Calculated properties

Li<sub>3</sub>O<sub>4</sub>Sb in P2/c
functional: DD-RSH-CAM with spin-orbit coupling
theoretical electronic band gap: 7.06 eV

B<sub>4</sub>O<sub>7</sub>Sr in Pmn2<sub>1</sub>, (111)-oriented surface
functional: r2SCAN+rVV10
surface energy per unit area: 1.42 J/m^2

InNb3N4 in Pm-3m
functional: PBEsol
shear modulus of elasticity: 45 GPa
Young's modulus E: 129 GPa

Sc2Hf3N4 in C2/m
functional: r2SCAN, with independent particles
imaginary part of the film's refractive index at 365 nm: 1.62
n (film, λ = 365 nm): 1.50

Ge3SiTe4 in R3m
functional: HSE06
theoretical minimum vertical gap between the valence and conduction bands: 0.43 eV

Hg<sub>2</sub>MgTe<sub>3</sub> in Cc
functional: a fit to the RPA's screening (on r2SCAN's bands)
reciprocal screening length: 1.10 Å⁻¹

LaMoO<sub>4</sub> in P2<sub>1</sub>/c
functional: r2SCANh
theoretical electronic band gap: 1.34 eV

PtSi<sub>2</sub> in Pnnm, (101)-oriented surface
functional: r2SCAN
surface energy per unit area: 0.91 J/m^2

In<sub>3</sub>O<sub>6</sub>Si in R-3
functional: r2SCAN
net magnetization: 0.00 μ_B/atom

Bi<sub>2</sub>MgO<sub>5</sub> in Pbca
functional: r2SCAN
atomic volume: 14.0 Å³ per atom

Fe<sub>2</sub>Ni<sub>9</sub>Sb in P4/mmm
functional: r2SCAN
shear modulus of elasticity: 95 GPa
Young's modulus E: 246 GPa

AgF<sub>5</sub>Zn<sub>2</sub> in Cmcm
functional: r2SCAN, harmonic
r2SCAN rms vibrational amplitude of F per Cartesian direction at 298 K: 0.132 Å

Cu<sub>11</sub>O<sub>26</sub>V<sub>6</sub> in P-1
functional: r2SCAN+U
formation energy: -1.56 eV/atom

Nb7Mo5 in P4/mmm
functional: r2SCAN
net magnetization: 0.00 μ_B/atom

Sr3(BO3)2 in R-3c
functional: HSE06
atomic volume: 13.6 Å³ per atom
experimental value: volume = 13.48 Å³/atom (diffraction)

Ba<sub>3</sub>In<sub>2</sub>Rh<sub>2</sub> in Pbcm
functional: r2SCAN+rVV10
net magnetization: 0.00 μ_B/atom

PaCl4F in I4/m
functional: r2SCAN+rVV10
atomic volume: 27.7 Å³ per atom

chalcopyrite As<sub>2</sub>MgSi, (110)-oriented surface
functional: r2SCAN+rVV10
surface energy per unit area: 0.85 J/m^2

B<sub>4</sub>CrY in Pbam
functional: revTPSS
net magnetization: 0.00 μ_B/atom

AgGaHg<sub>2</sub>S<sub>4</sub> in I-42m
functional: HSE06
theoretical minimum vertical gap between the valence and conduction bands: 1.22 eV

AsOSbSr<sub>4</sub> in P4/nmm
functional: r2SCAN
shear modulus of elasticity: 31 GPa
Young's modulus E: 77 GPa

CN<sub>4</sub>Si<sub>2</sub> in Pba2
functional: BSE on r2SCAN
N K-edge XLD: 5.85 Mb
BSE depth of the lowest-energy N K-edge XAS peak below the CBM: 3.3 eV

AuCoO<sub>2</sub> in P6<sub>3</sub>/mmc, (21-30)-oriented surface, no spin
functional: r2SCAN
surface energy per unit area: 1.58 J/m^2

ordered ZnSe<sub>0.2</sub>S<sub>0.8</sub> in I-4m2
functional: HSE06+D3
theoretical electronic band gap: 3.14 eV